Computed values

Compound, Symmetry, System, Functional, Remark, Result, expt.
BiSAt, P2₁/m, "neutral S_At, 24-atom supercell", LDA, -, theoretical largest gap near EF 1.128 eV; theoretical E_gap (HOMO-LUMO) 0.000 eV, -
titanium dioxide-II, -, -, r2SCAN+rVV10, -, theoretical largest gap near EF 3.060 eV; theoretical E_gap (HOMO-LUMO) 3.060 eV, "TiO2 (Pbcn): band gap = 3.18 eV (powder, nanostructure, valence-loss EELS and UV-VIS diffuse reflectance)"
InNaK₂As₂, C2/c, "P_As, 1/8 substitution", AM05, -, theoretical largest gap near EF 0.740 eV; theoretical E_gap (HOMO-LUMO) 0.740 eV, -
ThSe₂Cl₂, C2/m, "S_Cl, 1/12 substitution", rVV10, -, theoretical largest gap near EF 0.522 eV; theoretical E_gap (HOMO-LUMO) 0.000 eV, -
1T-platinum disulfide, -, "Fe_Pt, 1/9 substitution", DD-r2SCANH, "doubtful: the moment doesn't fit the electron count, so bands are partly filled on this k-mesh", theoretical largest gap near EF 0.635 eV; theoretical E_gap (HOMO-LUMO) 0.000 eV; net μ_spin per cell 1 Bohr magnetons; maximum local spin moment 1.125 Bohr magnetons, "undoped PtS2 (P-3m1): band gap = 0.7 eV (powder, quoted from Hulliger)"
Pt₃MgO₆, Cmmm, "Be_Mg, 1/4 substitution", RS-DDH, -, theoretical largest gap near EF 1.011 eV; theoretical E_gap (HOMO-LUMO) 1.011 eV, -
MoWSe₂Te₂, Pmm2, "I_Te (next to 3 W), 1/8 substitution", LDA, -, theoretical largest gap near EF 0.465 eV; theoretical E_gap (HOMO-LUMO) 0.000 eV, -
rhombohedral double perovskite BiBa₂SbO₆, -, -, MS2, -, theoretical largest gap near EF 1.994 eV; theoretical E_gap (HOMO-LUMO) 1.994 eV, -
Ag2Cr2O7, P-1, "Mg substituting for Ag (5-fold site), 1 in 8", r²SCAN, -, theoretical largest gap near EF 1.161 eV; theoretical E_gap (HOMO-LUMO) 0.200 eV, -
rubidium pentafluoroantimonate, Cmcm, "Ge_Sb, 1/4 substitution", HSE06, -, theoretical largest gap near EF 2.507 eV; theoretical E_gap (HOMO-LUMO) 2.507 eV; net μ_spin per cell 1 Bohr magnetons; maximum local spin moment 0.185 Bohr magnetons, -
alpha-quartz germanium dioxide, P3₁21, "Mn_Ge, 1/9 substitution", PBEsol, doubtful, theoretical largest gap near EF 1.000 eV, "undoped GeO2 (hexagonal, quartz type, P3121): band gap = 6.6 eV"
AlGa₂InSb₄, P-42m, "neutral V_Al, 32-atom supercell", r2SCAN+D4, -, theoretical largest gap near EF 0.457 eV; theoretical E_gap (HOMO-LUMO) 0.000 eV, -
ZrCuSiAs-type ZnLaAsO, -, "Sb_As, doped with 12.5% antimony", PBEsol, -, theoretical largest gap near EF 0.346 eV; theoretical E_gap (HOMO-LUMO) 0.346 eV, "undoped ZnLaAsO (tetragonal ZrCuSiAs-type, P4/nmm): band gap = 1.5 eV (quoted from earlier work)"
Ba2Bi2O2Te3, C2/m, "neutral Te vacancy (6-fold site), 27-atom cell", rMS-RPBEl, -, theoretical largest gap near EF 0.841 eV; theoretical E_gap (HOMO-LUMO) 0.841 eV, -
AlB₂P₃, Pmm2, "neutral V_P (next to 4 B), 48-atom supercell", HSE06, -, theoretical largest gap near EF 0.519 eV; theoretical E_gap (HOMO-LUMO) 0.000 eV, -
fergusonite gadolinium niobate, -, -, PBEsol, -, theoretical largest gap near EF 3.297 eV; theoretical E_gap (HOMO-LUMO) 3.297 eV, "band gap = 4.93 eV (monoclinic fergusonite, powder, UV-vis diffuse reflectance)"
CdKCO₃F, P-6c2, "Ba_K, 1/6 substitution", PBEsol, -, theoretical largest gap near EF 2.899 eV; theoretical E_gap (HOMO-LUMO) 0.000 eV, "undoped CdKCO3F (P-6m2): optical gap = 5.11 eV (powder, diffuse reflectance)"
silver tricyanomethanide, Ima2, "B_C (site 3 of 3), 1/32 substitution", HSE06+D3(BJ), doubtful: the cell isn't fully relaxed, theoretical largest gap near EF 3.729 eV; theoretical E_gap (HOMO-LUMO) 0.984 eV; net μ_spin per cell 1 Bohr magnetons; maximum local spin moment 0.232 Bohr magnetons, -
FeCsS₂O₈, P-3, "N_O (2-fold site), doped with 4.17% nitrogen", N12-SX, not the ground state, theoretical largest gap near EF 2.442 eV; theoretical E_gap (HOMO-LUMO) 2.442 eV; net μ_spin per cell 14 Bohr magnetons; maximum local spin moment 4.207 Bohr magnetons, -
In2Ga3AlSb6, P-4m2, -, HSE06, -, theoretical largest gap near EF 0.613 eV; theoretical E_gap (HOMO-LUMO) 0.613 eV, -
Cd₃MgS₃Se, P3m1, "neutral V_S (site 1 of 3), 32-atom supercell", SCAN0, -, theoretical largest gap near EF 2.991 eV; theoretical E_gap (HOMO-LUMO) 2.991 eV, -
potassium chromite, C2/m, -, PBEsol, -, theoretical largest gap near EF 1.493 eV; theoretical E_gap (HOMO-LUMO) 1.493 eV, -
Sr2PtNiO6, R-3, -, PBE0, doubtful, theoretical largest gap near EF 1.495 eV; theoretical E_gap (HOMO-LUMO) 1.495 eV, -
Ga₅In₃P₂As₆, Cm, "Se_As (site 2 of 6), 1/18 substitution", HSE06, -, theoretical largest gap near EF 0.334 eV; theoretical E_gap (HOMO-LUMO) 0.000 eV, -